{"compound": "PtAu3", "space_group": "Pmmm", "method": "PBEsol", "volume [Å³/atom]": 16}
{"compound": "SrMg2O3", "space_group": "Immm", "method": "LMBJ", "calculated smallest direct gap [eV]": 5.567}
{"compound": "Ca2Co4B4ON", "space_group": "Cmmm", "method": "PBEsol", "density [g/cm³]": 5.329, "mean distance to the nearest neighbour [Å]": 1.819, "lattice constant a [Å]": 4.862, "lattice constant b [Å]": 10.26, "lattice constant c [Å]": 4.862, "mean distance from N to its 2 nearest neighbours [Å]": 1.441}
{"compound": "BaCa2SeO6", "space_group": "R-3", "method": "PBEsol", "static dielectric constant": 14}
{"compound": "1T-PtS2", "system": "applied [1-100]–[0001] shear of +1.12%", "method": "rVV10", "remark": "without LO-TO splitting", "highest zone-center phonon [cm-1]": 319, "measured": "PtS2 (P-3m1): highest zone-centre phonon = 343 cm⁻¹ (film, Raman)"}
{"compound": "Ti2NbAl9", "space_group": "Fmmm", "method": "r²SCAN+rVV10", "remark": "doubtful: it includes the strain energy of another functional's geometry", "energy of mixing from TiAl3 and NbAl3 in the I4/mmm structure [meV/atom]": 0.164}
{"compound": "CaFe2O4-type SrY2O4", "method": "PBEsol", "volume [Å³/atom]": 14, "measured": "volume = 14.58 Å³/atom (diffraction)"}
{"compound": "Ga7P2As4Sb", "space_group": "R3m", "method": "HSE06", "calculated band gap [eV]": 0.5}
{"compound": "Al3P2As", "space_group": "C222", "method": "TASK", "hole mass (harmonic mean over directions) [m_e]": 0.362}
{"compound": "SnAgGe", "space_group": "F-43m", "method": "PBEsol", "remark": "without LO-TO splitting", "highest zone-center phonon [cm-1]": 137}
{"compound": "Sc2AgAl", "space_group": "P4/mmm", "system": "keeping the Sc2CuAl lattice", "method": "r²SCAN", "resistivity times mean free path, ρλ (in the basal plane) [10⁻¹⁶ Ω m²]": 17.04, "resistivity times mean free path, ρλ (along c) [10⁻¹⁶ Ω m²]": 11.60}
{"compound": "Ti3TaZn2", "space_group": "P-3m1", "system": "keeping the Ti3TaSn2 lattice", "method": "rev-vdW-DF2", "density of states within about 0.2 eV of the Fermi level [states/eV per atom]": 1.492}
{"compound": "MgZn2P2", "space_group": "P-3m1", "method": "r²SCAN", "hole mass (harmonic mean over directions) [m_e]": 0.316}
{"compound": "B2Al2NAs3", "space_group": "C2", "method": "PBEsol", "bulk modulus [GPa]": 123}
{"compound": "Rb3K3OSe2", "space_group": "Fmm2", "system": "keeping the Rb3K3OTe2 lattice", "method": "r²SCAN+D3(BJ)-ATM", "calculated smallest direct gap [eV]": 1.569}
{"compound": "wurtzite-derived Mg2SbN3", "space_group": "Cmc21", "system": "-2.4% uniaxial strain along [001]", "method": "PET-OMat-S (machine-learned potential)", "energy relative to the unstrained cell [meV/atom]": 3.544, "uniaxial stress, positive in tension [GPa]": -3.245}